DFT results

Calculations on CaAgGe3 (Pm-3n) with a learned potential, on a structure that the potential relaxed and DFT didn't yield a MLIP-relaxed volume (no DFT relaxation) of 20.98 A^3/atom, an E_f (MLIP energy and geometry, not DFT-relaxed) of -0.105 eV/atom and a MLIP energy above competing phases (MLIP-relaxed structure, no DFT relaxation) of 196 meV per atom.

Calculations on NiIrBe (I4mm) with a learned potential, on a structure that the potential relaxed and DFT didn't yield a MLIP-relaxed volume (no DFT relaxation) of 10.75 A^3/atom, an E_f (MLIP energy and geometry, not DFT-relaxed) of -0.268 eV/atom and a MLIP energy above competing phases (MLIP-relaxed structure, no DFT relaxation) of 135 meV per atom.

With a learned potential, on a structure that the potential relaxed and DFT didn't, we obtain for triclinic V₂F₉ (P1, #1) a MLIP-relaxed volume (no DFT relaxation) of 12.24 A^3/atom, an E_f (MLIP energy and geometry, not DFT-relaxed) of -2.690 eV/atom and a MLIP energy above competing phases (MLIP-relaxed structure, no DFT relaxation) of 39 meV per atom.

Calculations on hexagonal Ni₃GeTe₂ (P6₃/mmc, #194) with a learned potential, on a structure that the potential relaxed and DFT didn't yield a MLIP-relaxed volume (no DFT relaxation) of 17.72 A^3/atom, an E_f (MLIP energy and geometry, not DFT-relaxed) of -0.305 eV/atom and a MLIP energy above competing phases (MLIP-relaxed structure, no DFT relaxation) of 17 meV per atom.

With a learned potential, on a structure that the potential relaxed and DFT didn't, we obtain for Rb2La2SbTe2 (R-3m) a MLIP-relaxed volume (no DFT relaxation) of 44.19 A^3/atom, an E_f (MLIP energy and geometry, not DFT-relaxed) of -1.370 eV/atom and a MLIP energy above competing phases (MLIP-relaxed structure, no DFT relaxation) of 72 meV per atom.

Calculations on rhombohedral KPt₈ (R3̄m, #166) with a learned potential, on a structure that the potential relaxed and DFT didn't yield a MLIP-relaxed volume (no DFT relaxation) of 17.95 A^3/atom, an E_f (MLIP energy and geometry, not DFT-relaxed) of 0.192 eV/atom and a MLIP energy above competing phases (MLIP-relaxed structure, no DFT relaxation) of 233 meV per atom.

Calculations on tetragonal NbNS (I4/m, #87) with a learned potential, on a structure that the potential relaxed and DFT didn't yield a MLIP-relaxed volume (no DFT relaxation) of 16.44 A^3/atom, an E_f (MLIP energy and geometry, not DFT-relaxed) of -0.852 eV/atom and a MLIP energy above competing phases (MLIP-relaxed structure, no DFT relaxation) of 194 meV per atom.

Calculations on monoclinic Li₁₁CoO₂₄ (C2/m, #12) with a learned potential, on a structure that the potential relaxed and DFT didn't yield a MLIP-relaxed volume (no DFT relaxation) of 8.72 A^3/atom, an E_f (MLIP energy and geometry, not DFT-relaxed) of -1.000 eV/atom and a MLIP energy above competing phases (MLIP-relaxed structure, no DFT relaxation) of 133 meV per atom.

With a learned potential, on a structure that the potential relaxed and DFT didn't, we obtain for orthorhombic Ca₃Y₂Ge₅ (Cmcm, #63) a MLIP-relaxed volume (no DFT relaxation) of 23.45 A^3/atom, an E_f (MLIP energy and geometry, not DFT-relaxed) of -0.763 eV/atom and a MLIP energy above competing phases (MLIP-relaxed structure, no DFT relaxation) of 30 meV per atom.

With a learned potential, on a structure that the potential relaxed and DFT didn't, we obtain for cubic Zr₅Zn₄ (Im3̄m, #229) a MLIP-relaxed volume (no DFT relaxation) of 18.87 A^3/atom, an E_f (MLIP energy and geometry, not DFT-relaxed) of -0.213 eV/atom and a MLIP energy above competing phases (MLIP-relaxed structure, no DFT relaxation) of 52 meV per atom.

With a learned potential, on a structure that the potential relaxed and DFT didn't, we obtain for tetragonal TiNb₃Al₈ (P4/nmm, #129) a MLIP-relaxed volume (no DFT relaxation) of 15.98 A^3/atom, an E_f (MLIP energy and geometry, not DFT-relaxed) of -0.392 eV/atom and a MLIP energy above competing phases (MLIP-relaxed structure, no DFT relaxation) of 39 meV per atom.

With a learned potential, on a structure that the potential relaxed and DFT didn't, we obtain for GeTa4S4 (P4/mcc) a MLIP-relaxed volume (no DFT relaxation) of 18.15 A^3/atom, an E_f (MLIP energy and geometry, not DFT-relaxed) of -0.714 eV/atom and a MLIP energy above competing phases (MLIP-relaxed structure, no DFT relaxation) of 311 meV per atom.

Calculations on triclinic GdBi₁₁TeS₅O₃₀ (P1, #1) with a learned potential, on a structure that the potential relaxed and DFT didn't yield a MLIP-relaxed volume (no DFT relaxation) of 14.27 A^3/atom, an E_f (MLIP energy and geometry, not DFT-relaxed) of -1.402 eV/atom and a MLIP energy above competing phases (MLIP-relaxed structure, no DFT relaxation) of 123 meV per atom.

Calculations on hexagonal Sc₈SnTe₇ (P6̄m2, #187) with a learned potential, on a structure that the potential relaxed and DFT didn't yield a MLIP-relaxed volume (no DFT relaxation) of 25.17 A^3/atom, an E_f (MLIP energy and geometry, not DFT-relaxed) of -1.249 eV/atom and a MLIP energy above competing phases (MLIP-relaxed structure, no DFT relaxation) of 14 meV per atom.

Calculations on tetragonal TaNi₅Te₂ (I4/mmm, #139) with a learned potential, on a structure that the potential relaxed and DFT didn't yield a MLIP-relaxed volume (no DFT relaxation) of 16.32 A^3/atom, an E_f (MLIP energy and geometry, not DFT-relaxed) of -0.290 eV/atom and a MLIP energy above competing phases (MLIP-relaxed structure, no DFT relaxation) of 16 meV per atom.

Calculations on cubic Li₁₆La₆Pd₇ (Fm3̄m, #225) with a learned potential, on a structure that the potential relaxed and DFT didn't yield a MLIP-relaxed volume (no DFT relaxation) of 18.92 A^3/atom, an E_f (MLIP energy and geometry, not DFT-relaxed) of -0.266 eV/atom and a MLIP energy above competing phases (MLIP-relaxed structure, no DFT relaxation) of 114 meV per atom.

With a learned potential, on a structure that the potential relaxed and DFT didn't, we obtain for trigonal BiPdI (P3m1, #156) a MLIP-relaxed volume (no DFT relaxation) of 26.92 A^3/atom, an E_f (MLIP energy and geometry, not DFT-relaxed) of -0.269 eV/atom and a MLIP energy above competing phases (MLIP-relaxed structure, no DFT relaxation) of 76 meV per atom.

Calculations on cubic NiCd₃ (Pm3̄m, #221) with a learned potential, on a structure that the potential relaxed and DFT didn't yield a MLIP-relaxed volume (no DFT relaxation) of 17.28 A^3/atom, an E_f (MLIP energy and geometry, not DFT-relaxed) of 0.022 eV/atom and a MLIP energy above competing phases (MLIP-relaxed structure, no DFT relaxation) of 68 meV per atom.

With a learned potential, on a structure that the potential relaxed and DFT didn't, we obtain for trigonal Y₇BeIr₁₆O₄₈ (P31m, #157) a MLIP-relaxed volume (no DFT relaxation) of 12.20 A^3/atom, an E_f (MLIP energy and geometry, not DFT-relaxed) of -1.541 eV/atom and a MLIP energy above competing phases (MLIP-relaxed structure, no DFT relaxation) of 134 meV per atom.

Calculations on cubic Cd₂As₂O₇ (Fd3̄m, #227) with a learned potential, on a structure that the potential relaxed and DFT didn't yield a MLIP-relaxed volume (no DFT relaxation) of 10.38 A^3/atom, an E_f (MLIP energy and geometry, not DFT-relaxed) of -1.432 eV/atom and a MLIP energy above competing phases (MLIP-relaxed structure, no DFT relaxation) of 113 meV per atom. When Cd2As2O7 (C2/m) is measured, the volume is 13.55 Å³/atom (293 K, diffraction).

With a learned potential, on a structure that the potential relaxed and DFT didn't, we obtain for trigonal Ta₉C₆Sb₂ (P3̄1m, #162) a MLIP-relaxed volume (no DFT relaxation) of 14.41 A^3/atom, an E_f (MLIP energy and geometry, not DFT-relaxed) of -0.439 eV/atom and a MLIP energy above competing phases (MLIP-relaxed structure, no DFT relaxation) of 225 meV per atom.

Calculations on Ni9Ga8Si8 (F-43m) with a learned potential, on a structure that the potential relaxed and DFT didn't yield a MLIP-relaxed volume (no DFT relaxation) of 13.53 A^3/atom, an E_f (MLIP energy and geometry, not DFT-relaxed) of -0.350 eV/atom and a MLIP energy above competing phases (MLIP-relaxed structure, no DFT relaxation) of 50 meV per atom.

Calculations on orthorhombic Cu₂HgSnTe₄ (P2₁2₁2₁, #19) with a learned potential, on a structure that the potential relaxed and DFT didn't yield a MLIP-relaxed volume (no DFT relaxation) of 29.48 A^3/atom, an E_f (MLIP energy and geometry, not DFT-relaxed) of -0.169 eV/atom and a MLIP energy above competing phases (MLIP-relaxed structure, no DFT relaxation) of 38 meV per atom.

With a learned potential, on a structure that the potential relaxed and DFT didn't, we obtain for rhombohedral Li₂Cr₃VO₈ (R3̄m, #166) a MLIP-relaxed volume (no DFT relaxation) of 9.85 A^3/atom, an E_f (MLIP energy and geometry, not DFT-relaxed) of -2.355 eV/atom and a MLIP energy above competing phases (MLIP-relaxed structure, no DFT relaxation) of 47 meV per atom.